DFT results

formula; space group; case; functional; result; experiment
AgLaO2; R-3m, no. 166; pressurized to 5 GPa; PBEsol; "lattice constant a 3.730 angstrom; c lattice constant 18.01 angstrom; volumetric mass density 6.401 g cm⁻³; ⟨d_NN⟩ 2.087 angstrom; shortest bond length from O to its first coordination sphere 1.990 angstrom; maximum distance from O to its first-shell neighbors 1.990 angstrom"; -
TaN; P-62m, no. 189; -; PBEsol; "lattice constant a 5.185 angstrom; c lattice constant 2.897 angstrom; volumetric mass density 14.40 g cm⁻³; ⟨d_NN⟩ 2.078 angstrom; shortest bond length from Ta to its first coordination sphere 2.039 angstrom; maximum distance from Ta to its first-shell neighbors 2.155 angstrom"; a = 5.185, c = 2.908 Å (ε, hexagonal, powder, Debye-Scherrer X-ray diffraction), density 14.1 g/cm³ (hexagonal, directly measured, not X-ray density)
PtZrSe4; P2/c, no. 13; ε_biax = +0.5% in the (100) plane; PBE+D3(BJ); "lattice constant a 5.896 angstrom; unit-cell edge length b 7.173 angstrom; c lattice constant 6.428 angstrom; volumetric mass density 7.361 g cm⁻³; ⟨d_NN⟩ 2.568 angstrom; shortest bond length from Pt to its first coordination sphere 2.526 angstrom"; -
TiLi8O6; P63cm, no. 185; -; LDA; "lattice constant a 5.427 angstrom; c lattice constant 10.54 angstrom; volumetric mass density 2.464 g cm⁻³; ⟨d_NN⟩ 1.869 angstrom"; -
WMoO4; P-6m2; -0.5% uniaxial strain along [1-100]; PBE+D3(BJ); "lattice constant a 2.807 angstrom; c lattice constant 10.01 angstrom; volumetric mass density 8.329 g cm⁻³; ⟨d_NN⟩ 2.034 angstrom; shortest bond length from O to its first coordination sphere 2.029 angstrom; maximum distance from O to its first-shell neighbors 2.044 angstrom"; -
TaHf2GeO8; Pmm2, no. 25; -; PBEsol; "lattice constant a 3.512 angstrom; unit-cell edge length b 3.518 angstrom; c lattice constant 10.36 angstrom; volumetric mass density 9.578 g cm⁻³; ⟨d_NN⟩ 2.005 angstrom"; -
Cu3Au2Co; P2/m, no. 10; ε_biax = -0.5% in the (001) plane; PBE; "lattice constant a 4.589 angstrom; unit-cell edge length b 2.712 angstrom; c lattice constant 6.756 angstrom; volumetric mass density 12.86 g cm⁻³; ⟨d_NN⟩ 2.606 angstrom; shortest bond length from Cu to its first coordination sphere 2.574 angstrom"; -
Ti3CaSr2O9; Cmmm, no. 65; -; LDA; "lattice constant a 5.439 angstrom; unit-cell edge length b 16.30 angstrom; c lattice constant 3.845 angstrom; volumetric mass density 4.899 g cm⁻³; ⟨d_NN⟩ 2.076 angstrom"; -
AgCsF3 perovskite; -; -; PBE; "lattice constant a 6.583 angstrom; c lattice constant 8.748 angstrom; volumetric mass density 5.218 g cm⁻³; ⟨d_NN⟩ 2.331 angstrom; shortest bond length from Ag to its first coordination sphere 2.088 angstrom; maximum distance from Ag to its first-shell neighbors 2.187 angstrom"; a = 6.489, c = 8.52 Å (powder, X-ray diffraction)
ReSnS2Se2; P3m1, no. 156; ε_biax = +0.5% in the (0001) plane; PBE+D3(BJ); "lattice constant a 3.507 angstrom; c lattice constant 11.86 angstrom; volumetric mass density 6.925 g cm⁻³; ⟨d_NN⟩ 2.550 angstrom; shortest bond length from Se to its first coordination sphere 2.553 angstrom; maximum distance from Se to its first-shell neighbors 2.704 angstrom"; -
In3GaP2As2; P-4m2; -; PBEsol; "lattice constant a 4.146 angstrom; c lattice constant 23.58 angstrom; volumetric mass density 5.129 g cm⁻³; ⟨d_NN⟩ 2.523 angstrom"; -
SnCdO3; Cm, no. 8; ε_biax = +2% in the (100) plane; PBE; "lattice constant a 13.42 angstrom; unit-cell edge length b 3.337 angstrom; c lattice constant 6.912 angstrom; volumetric mass density 6.810 g cm⁻³; ⟨d_NN⟩ 2.130 angstrom; shortest bond length from Cd to its first coordination sphere 2.251 angstrom"; unstrained SnCdO3 (perovskite type, Pnma): density 7.615 g/cm³ (X-ray cell volume)
Ga5AlN6; Cm; +2.4% biaxial strain in the (001) plane; PBE; "lattice constant a 17.04 angstrom; unit-cell edge length b 3.280 angstrom; c lattice constant 5.153 angstrom; volumetric mass density 5.301 g cm⁻³; ⟨d_NN⟩ 1.963 angstrom; shortest bond length from Al to its first coordination sphere 1.920 angstrom"; -
Al2Sc3YN6; Cm, no. 8; [001] axis strained uniaxially by -1%; PBE; "lattice constant a 13.47 angstrom; unit-cell edge length b 3.232 angstrom; c lattice constant 6.509 angstrom; volumetric mass density 4.367 g cm⁻³; ⟨d_NN⟩ 2.065 angstrom; shortest bond length from Sc to its first coordination sphere 2.048 angstrom"; -
Cr4Ni3CaO12; Im-3, no. 204; -; PBE+U; lattice constant a 7.381 angstrom; -
SnTi2Ba3O9; Pmm2, no. 25; [010] axis strained uniaxially by +3%; PBEsol; "lattice constant a 3.993 angstrom; unit-cell edge length b 12.37 angstrom; c lattice constant 4.045 angstrom; volumetric mass density 6.402 g cm⁻³; ⟨d_NN⟩ 2.123 angstrom; shortest bond length from Sn to its first coordination sphere 1.997 angstrom"; -
SnSiO4; P21/c, no. 14; ε_biax = -2.4% in the (001) plane; r2SCAN; "lattice constant a 5.142 angstrom; unit-cell edge length b 4.428 angstrom; c lattice constant 5.333 angstrom; volumetric mass density 6.157 g cm⁻³; ⟨d_NN⟩ 1.799 angstrom; shortest bond length from O to its first coordination sphere 1.717 angstrom"; -
TiSi2O6; C2; -0.8% biaxial strain in the (001) plane; PBEsol; "lattice constant a 9.331 angstrom; unit-cell edge length b 4.904 angstrom; c lattice constant 5.673 angstrom; volumetric mass density 2.560 g cm⁻³; ⟨d_NN⟩ 1.654 angstrom; shortest bond length from Ti to its first coordination sphere 1.805 angstrom"; -
Ni4Co4Si3Ge; Pm, no. 6; [010] axis strained uniaxially by +1%; PBE; "lattice constant a 4.996 angstrom; unit-cell edge length b 3.769 angstrom; c lattice constant 7.075 angstrom; volumetric mass density 7.820 g cm⁻³; ⟨d_NN⟩ 2.323 angstrom; shortest bond length from Si to its first coordination sphere 2.255 angstrom"; -
simple cubic Sb; -; pressurized to 1 GPa; PBEsol; "lattice constant a 3.047 angstrom; volumetric mass density 7.147 g cm⁻³; ⟨d_NN⟩ 3.047 angstrom; shortest bond length from Sb to its first coordination sphere 3.047 angstrom; maximum distance from Sb to its first-shell neighbors 3.047 angstrom; (V − V_0)/V_0 -1.589 %"; "Sb (Pm-3m) at ambient pressure: a = 3.16 Å (diffraction); Sb (R-3m) at ambient pressure: density 6.69 g/cm³ (300 K)"
Hf3V2Se8Te2; P3m1; -; PBE+D3(BJ); "lattice constant a 3.625 angstrom; c lattice constant 30.09 angstrom; volumetric mass density 7.393 g cm⁻³; ⟨d_NN⟩ 2.626 angstrom; shortest bond length from V to its first coordination sphere 2.532 angstrom; maximum distance from V to its first-shell neighbors 2.541 angstrom"; -
RuZrSr2O6; I4/m, no. 87; -; r2SCAN; "lattice constant a 5.667 angstrom; c lattice constant 8.123 angstrom; volumetric mass density 5.901 g cm⁻³; ⟨d_NN⟩ 2.125 angstrom"; -
NiPdPtFe; Pmmm, no. 47; -; PBE; "lattice constant a 3.677 angstrom; unit-cell edge length b 3.849 angstrom; c lattice constant 3.868 angstrom; volumetric mass density 12.62 g cm⁻³; ⟨d_NN⟩ 2.661 angstrom; shortest bond length from Pd to its first coordination sphere 2.661 angstrom"; -
Sn4S5Se3; P3m1; -; PBE+D3(BJ); "lattice constant a 3.730 angstrom; c lattice constant 23.65 angstrom; volumetric mass density 5.083 g cm⁻³; ⟨d_NN⟩ 2.634 angstrom; shortest bond length from S to its first coordination sphere 2.598 angstrom; maximum distance from S to its first-shell neighbors 2.606 angstrom"; -
Ta2ScLaO8; Cm, no. 8; [001] axis strained uniaxially by +1.5%; PBEsol; "lattice constant a 14.90 angstrom; unit-cell edge length b 3.887 angstrom; c lattice constant 5.570 angstrom; volumetric mass density 6.957 g cm⁻³; ⟨d_NN⟩ 1.982 angstrom; shortest bond length from Ta to its first coordination sphere 1.836 angstrom"; -
KNO3 phase IV; Pnma, no. 62; ε_biax = +1% in the (001) plane; LDA; "lattice constant a 5.939 angstrom; unit-cell edge length b 5.315 angstrom; c lattice constant 8.838 angstrom; volumetric mass density 2.407 g cm⁻³; ⟨d_NN⟩ 1.541 angstrom; shortest bond length from O to its first coordination sphere 1.251 angstrom"; "KNO3 (oP20, Pnma): a = 5.41 Å (on the paper's own axes); unstrained KNO3 (Pnma): density 2.1 g/cm³ (specific gravity)"
Sn5S9Se; P3m1; -; PBE+D3(BJ); "lattice constant a 3.685 angstrom; c lattice constant 29.11 angstrom; volumetric mass density 4.663 g cm⁻³; ⟨d_NN⟩ 2.594 angstrom"; -
Mn4Co3CdO12; Im-3, no. 204; -; PBE+U; lattice constant a 7.420 angstrom; -
Ru4Ge3C; R3, no. 146; -; PBE; "lattice constant a 7.070 angstrom; c lattice constant 7.709 angstrom; volumetric mass density 9.467 g cm⁻³; ⟨d_NN⟩ 2.190 angstrom; shortest bond length from C to its first coordination sphere 2.042 angstrom; maximum distance from C to its first-shell neighbors 2.114 angstrom"; -
VCl2Br2; Cm; at 3 GPa; PBE+D3(BJ); "lattice constant a 11.01 angstrom; unit-cell edge length b 7.002 angstrom; c lattice constant 7.913 angstrom; volumetric mass density 4.161 g cm⁻³; ⟨d_NN⟩ 2.323 angstrom; mean bond length between the V site and its 6 nearest neighbours 2.381 angstrom"; -
willemite-II Si3N4; -; ε_biax = +3% in the (111) plane; PBE; "lattice constant a 6.597 angstrom; volumetric mass density 3.249 g cm⁻³; ⟨d_NN⟩ 1.773 angstrom; shortest bond length from N to its first coordination sphere 1.768 angstrom; maximum distance from N to its first-shell neighbors 1.800 angstrom; strain perpendicular to the (111) plane -1.144 %"; unstrained Si3N4 (β, hexagonal, P63/m): density 3.19 g/cm³ (theoretical density)
NiPt3Co2; C2/m, no. 12; ε_biax = -0.5% in the (001) plane; PBEsol; "lattice constant a 13.64 angstrom; unit-cell edge length b 2.654 angstrom; c lattice constant 4.512 angstrom; volumetric mass density 16.24 g cm⁻³; ⟨d_NN⟩ 2.577 angstrom; shortest bond length from Co to its first coordination sphere 2.553 angstrom"; -